Simulation summary

| Compound | Symmetry | Case | Theory | Remark | Result | measured |
|---|---|---|---|---|---|---|
| MgGeSbAs | No. 1 | - | HSE06 | - | D(E) averaged from about 0.4 eV below to about 0.4 eV above EF 0.103 states/eV per atom | - |
| Ti3Pt2NiGe3 | No. 156 | - | r²SCAN-L | - | formation energy -0.78 eV atom⁻¹ | - |
| MoNi3Cu4 | P-4m2 | - | PET-OMat-S (machine-learned potential) | - | formation energy 0.14 eV atom⁻¹ | - |
| Ni5AgCu4Sn2 | Cm | - | PBEsol | - | atomic volume 12.8 Å³ per atom | - |
| Bi2SbGaSe6 | No. 160 | - | rVV10 | doubtful: the gap is so narrow that the bands may be crossed or inverted | calculated band-gap energy 0.06 eV | - |
| ordered GaP0.4As0.2Sb0.4 | No. 119 | -2% biaxial strain in the (001) plane | PBEsol | - | energy relative to the unstrained structure 7.039 meV per atom; average in-plane stress (tensile positive) -2.334 GPa | - |
| BaCuNiF6 | No. 5 | - | MGGAC | - | calculated band-gap energy 1.67 eV | - |
| C11b Cr2Al | - | at 6 GPa | r2SCAN | - | (V − V0)/V0 -2.801 % | - |
| K2TiBr4I2 | C2/m | - | PBEsol | - | calculated band-gap energy 1.21 eV | - |
| U2BiN2 | No. 139 | +0.8% biaxial strain in the (001) plane | LDA | - | D(E) averaged from about 0.2 eV below to about 0.2 eV above EF 1.858 states/eV per atom; electron spin polarization in an energy window around EF 96.84 %; highest spin moment of any atom 1.183 Bohr magnetons | - |
| AgCuHgSiS4 | No. 82 | - | r2SCAN | - | atomic volume 20.7 Å³ per atom | - |
| BP | P63/mmc | -0.75% biaxial strain in the (0001) plane | B1WC | - | calculated band-gap energy 1.29 eV | unstrained BP (F-43m): band gap 2.0 eV (300 K) |
| Pt3AgAu | Cm | Cm order | N12 | - | D(E) averaged from about 0.4 eV below to about 0.4 eV above EF 0.903 states/eV per atom | - |
| Pd7Cd | No. 225 | - | PET-MAD-S 1.6 (machine-learned potential) | without LO-TO splitting | top zone-centre optical mode 223 cm-1 | - |
| Sb2RuFeO6 | Cm | -4.5% uniaxial strain along [100] | r2SCAN | - | maximum first-shell bond length around ruthenium 2.108 Å; average transverse strain 1.373 % | - |
| NpAsTe | No. 129 | - | PBEsol+SOC | - | magnetic moment 1.06 μ_B/atom | - |
| KLiNb2S6 | R3 | +3% biaxial strain in the (10-10) plane, other dimensions held | PBEsol | doubtful | conduction-band effective mass 1.12 m0 | - |
| Li3AsO4 | No. 218 | - | PBEsol | - | atomic volume 10.3 Å³ per atom | - |
| Y2IrCo | No. 123 | - | PBEsol | - | D_calc 9.484 g/cm³; mean nearest-neighbor separation 2.900 Å; a-axis lattice constant 4.746 Å; unit cell dimension c 3.334 Å; average of the 8 shortest interatomic distances from the Y site 2.900 Å | - |
| ScHf3C2Te2 | No. 187 | - | rMS-RPBEl | doubtful: it includes the strain energy of another functional's geometry | total energy with respect to the P3m1-ordered phase -0.598 meV per atom | - |
| Tl3AsSe3 | R3m | +1.5% uniaxial strain along [1-100] | rev-vdW-DF2 | - | atomic volume 30.0 Å³ per atom | unstrained Tl3AsSe3 (R3m): volume 28.50 Å³/atom (diffraction) |
| LuSe | No. 194 | - | r2SCAN | - | atomic volume 22.2 Å³ per atom | LuSe (Fm-3m): volume 21.67 Å³/atom (diffraction) |
| RuGe2 | P4/mmm | - | r2SCAN | - | atomic volume 16.1 Å³ per atom | - |
| Sr2TiNbO6 | No. 225 | - | HLE17 | - | D(E) averaged from about 0.2 eV below to about 0.2 eV above EF 0.246 states/eV per atom | - |